Computed values

According to DFT-HSE06, ordered Ge₀.₂Si₀.₈ [I4̄m2, tetragonal] has a lattice parameter along the a axis of 3.880 Å, a unit-cell parameter c of 27.37 Å, a ρ of 2.981 g/cm^3, a mean NN distance of 2.367 Å, a shortest Si–neighbor distance in the first coordination shell of 2.360 Å and a distance from Si to its farthest first-shell neighbor of 2.394 Å.
At the vdW-DF-cx level, W₂TiMoTe₈ [P3m1, trigonal] (remark: doubtful: it includes the strain energy of another functional's geometry) shows a formation energy of -0.21 eV atom⁻¹.
According to HISS, AuCuF6 [R-3] (+4.5% shear strain between [0001] and [11-20]) has a theoretical E_g^dir of 0.585 eV, a strain energy of 0.543 meV atom⁻¹ and a shear stress component of 0.504 GPa.
Experiment gives unstrained ZnGeN2 (Pna21) a band gap of 3.4 eV (direct). According to DFT-HSE06, ZnGeN₂ [R3̄m, rhombohedral] (on the lattice of ZnSiN2) has a theoretical E_g^dir of 3.094 eV.
When PbF2 (fluorite, Fm-3m) is measured, the transverse speed of sound is 1.7 km/s (single crystal, 298 K, Hill average of single-crystal constants, resonance) and the Debye temperature is 230 K (low-temperature limit). At the DFT-PBEsol level, α-PbF₂ [Pnma, orthorhombic] shows a v_t (polycrystal) of 1.345 km s⁻¹ and a Debye characteristic temperature from elastic data of 180.0 K.
At the SCAN+rVV10 level, CdRhF₆ [R3̄, rhombohedral] shows a total magnetic moment per atom of 0.12 μ_B/atom.
At the r2SCAN+rVV10 level, Ru₂O₂IBr₃ [P1, triclinic] shows an electronic DOS in a window of about ±0.2 eV centered on the Fermi energy of 0.328 states/eV per atom.
According to r2SCAN+rVV10, ZrWS2Te2 [P3m1] has a ρ of 6.878 g/cm^3, a mean NN distance of 2.602 Å, a lattice parameter along the a axis of 3.533 Å, a unit-cell parameter c of 13.27 Å and an average of the 6 shortest interatomic distances from the W site of 2.609 Å.
At the DFT-PBEsol level, In₃Al₂N₄Sb [Imm2, orthorhombic] shows a mean atomic volume of 17.2 Å3/atom.
At the DFT-PBEsol level, Sr2IrCu [R3m] shows a C13 of 9.47 GPa, a C33 of 29.97 GPa, a C44 of 4.54 GPa and a ν (Hill average) of 0.311.
According to DFT-r2SCAN, Rb₂TeO₂F₄ [C2/m, monoclinic] has an electron effective mass m* of 0.82 m_e.
At the DFT-PBEsol level, AlVO4 [P2/c] shows an electron effective mass m* of 1.88 m_e.
At the PBEsol+SOC level, Cu3Au-type Ni₃Sn shows an electronic DOS in a window of about ±0.2 eV centered on the Fermi energy of 0.700 states/eV per atom.
At the DFT-r2SCAN level, RbNbSe₃ [Cmc2₁, orthorhombic] (+1% biaxial strain in the (001) plane) shows a strain energy of 0.721 meV atom⁻¹ and an average in-plane stress (tensile positive) of 0.372 GPa.
According to BEEF-vdW, α-AgGaO₂ (+3% uniaxial strain along [1-100]) has a strain energy of 5.749 meV atom⁻¹ and a longitudinal stress in uniaxial tension (+) or compression (−) of 4.856 GPa.
At the DFT-HSE06 level, Mo2CrMn3 [R-3m] (+1% biaxial strain in the (0001) plane, other dimensions held) (remark: without LO-TO splitting) shows a highest-frequency Γ mode without LO–TO splitting of 316 1/cm.
As measured, InBi (P4/nmm) has a = 5.01 Å (tetragonal P4/nmm, powder XRD refinement). At the DFT-PBEsol level, InBi [P4/nmm, tetragonal] shows a lattice parameter along the a axis of 4.896 Å, a unit-cell parameter c of 4.871 Å, a ρ of 9.211 g/cm^3, a mean NN distance of 3.130 Å, a shortest In–neighbor distance in the first coordination shell of 3.130 Å and a distance from In to its farthest first-shell neighbor of 3.811 Å.
According to TM, Ca₂PdPt₃ [R3̄m, rhombohedral] has a mean atomic volume of 18.5 Å3/atom.
According to HSE06+D3, Sc₂SeSCl₂ [Pmm2, orthorhombic] has a ρ of 3.070 g/cm^3, a mean NN distance of 2.535 Å, a S–neighbour distance averaged over the 4 closest atoms of 2.608 Å and a Se–neighbour distance averaged over the 4 closest atoms of 2.652 Å.
At the DFT-r2SCAN level, Mg2Hg2ZnS5 [I-4m2] shows a formation energy of -0.94 eV atom⁻¹.
At the SG4 level, BaGa4Zn3 [P4/mmm] shows a formation energy of -0.23 eV atom⁻¹.
According to DFT-r2SCAN, CdZnSn2O6 [R3] (on the lattice of CoZnSn2O6) has a theoretical energy band gap of 2.28 eV.
At the r2SCAN+D4 level, Mg2CdZn3Te6 [P3m1] shows a mean high-frequency relative permittivity of 6.719 and a n_∞ (orientational average) of 2.592.
At the r2SCAN+SOC level, IrRhPt₁₀ [I4/mmm, tetragonal] shows a mean atomic volume of 15.1 Å3/atom.